DFT results

Calculations on Os2TaGa in No. 225 with r2SCAN+rVV10 yield a computed band gap of 0.00 eV.
Calculations on NaCaIBr2 in No. 63 (carriers: both) with a calculation of masses (PBEsol's bands fitted to HSE06's, with spin-orbit coupling only for holes) yield a valence-band Nv*K* at the HSE06 level of 3.5, an assured p-type complexity factor at the HSE06 level of 2.5 and a HSE06 minimum direct VB1–VB2 splitting near the VBM of 0.00 eV.
With rev-vdW-DF2, we obtain for LiAu2Br4 in No. 111 an atomic volume of 30.0 A^3/atom.
Calculations on Ni2H3 in No. 164 with r²SCAN yield a net spin moment of 0.00 μB per atom.
With DD-r2SCANH with spin-orbit coupling, we obtain for CuCdGaS3 in Cm an offset of the lowest direct gap above the band gap computed with DD-r²SCANH of 0.00 eV.
With r2SCAN+rVV10, we obtain for CaCd2Sb2 in No. 164 (temperature: 300) a lattice thermal conductivity along the most conductive direction at 300 K (BTE, r2SCAN) of 2.38 W/mK, a 300 K lattice thermal conductivity (LTC) in the lowest-κ direction from r2SCAN Boltzmann transport calculations of 1.80 W/mK, a ratio of κL in the most conductive direction to that in the least conductive at 300 K (Boltzmann transport, r²SCAN) of 1.32, a directionally averaged lattice thermal conductivity κl at 300 K for a monoisotopic composition (Peierls–Boltzmann equation, r2SCAN) of 2.20 W/mK, a r2SCAN BTE mode-averaged phonon linewidth normalized by frequency at 300 K of 3.7 % and a phonon mean free path at 50% cumulative lattice thermal conductivity at 300 K (BTE, r2SCAN) of 38.5 nm.
With an optimally tuned hybrid (PBE-based), we obtain for rhombohedral cesium lead fluoride a tuned short-range Hartree–Fock exchange fraction of 36.7 % and a quadratic spread of the Wannier function used to tune the functional of 2.76 Å².
With HSE06, we obtain for vacancy-ordered double perovskite rubidium hexabromoplatinate a computed lowest direct bandgap of 2.23 eV.
With HSE06, of the electrons alone, at long wavelengths, we obtain for sodium antimonite in No. 15 a birefringence Δn of 0.190 and a refractive index (RI) of 1.903.
With r2SCAN+rVV10, we obtain for NaAlI4 in I-4 a bulk modulus B of 7 GPa, a shear elastic modulus of 2 GPa and an elastic modulus of 4 GPa.
Calculations on K2SnAs2S6 in No. 147 with r²SCAN yield a largest principal effective mass of holes of 5.73 m₀, an energy separation to the next band at the valence band maximum of 0.37 eV, a smallest splitting between the lowest and next conduction bands near the conduction band minimum of 1.42 eV and a smallest separation ΔE_min to the next band for near-edge hole states of 0.16 eV.
Calculations on HoZnBiO in No. 129 with r²SCAN yield an E_f of -1.75 eV/atom.
With r2SCAN, of the electrons alone, at long wavelengths, we obtain for delafossite LuAgO2 in R-3m a refractive index (RI) of 2.199 and a birefringence Δn of 0.062.
Calculations on LaBiTa2O8 in No. 1 with r2SCAN+rVV10 yield a net spin moment of 0.00 μB per atom.
With r²SCAN, we obtain for ScZrSi3 in No. 59 a flat-surface solar absorptance of 47 %, a −ε1/ε2 at 633 nm of 0.00, a R(633 nm) of 47 %, a light transmittance τv of a layer of thickness 10 nm under daylight illumination of 25 %, a reflectance contrast between polarisations at 633 nm of 6 points and a ⟨ε2^inter⟩ (λ = 800–2500 nm) of 32.2.
With HSE06+D3, we obtain for TlInS2 in I4/mcm a computed lowest direct bandgap of 1.29 eV, a calculated density of 6.52 g/cm³ and an energy relative to competing phases of 32 meV/atom. Experimentally, TlInS2 (layered, C2/c) has a smallest direct gap of 2.58 eV (10 K, absorption and reflection spectroscopy).